First-principles data

[HSE06] AgScS2 in P-4m2: atomic volume = 24 Å^3/atom
[r²SCAN] orthorhombic SrCuO2, -3% biaxial strain in the (010) plane: atomic volume = 14 Å^3/atom
[r²SCAN] cubic zinc rhodium oxide ZnRh2O4 in Fd-3m, #227: atomic volume = 11 Å^3/atom; vs experiment: volume 11.12 Å³/atom (diffraction)
[AM05] chalcopyrite MgSiP2 in I-42d, +2% uniaxial strain along [110]: atomic volume = 21 Å^3/atom; vs experiment: unstrained MgSiP2 (I-42d): volume 20.65 Å³/atom (diffraction)
[r2SCAN+D3(BJ)-ATM] orthorhombic vanadium germanide V5Ge in Cmmm, #65, at 10 GPa: atomic volume = 13 Å^3/atom
[r²SCAN] WIrGe in F-43m: atomic volume = 17 Å^3/atom
[PBEsol] orthorhombic ordered PbGe3.5Si0.5 in Imm2, #44: atomic volume = 26 Å^3/atom
[PBEsol] tetragonal Sc4BiSb3Te4 in I4mm, #107: atomic volume = 26 Å^3/atom
[HSE06] BaMgCu2Al2 in P-3m1: atomic volume = 22 Å^3/atom
[HSE06] cubic tantalum nickel silicide TaNiSi in F-43m, #216, at 5 GPa: atomic volume = 14 Å^3/atom
[PET-MAD-S 1.6 (machine-learned potential)] tetragonal magnesium vanadium germanide MgVGe in P4/nmm, #129, at 4 GPa: atomic volume = 16 Å^3/atom
[r²SCAN] tetragonal ordered YSc0.5In0.5N2 in P4mm, #99, -2% biaxial strain in the (001) plane: atomic volume = 13 Å^3/atom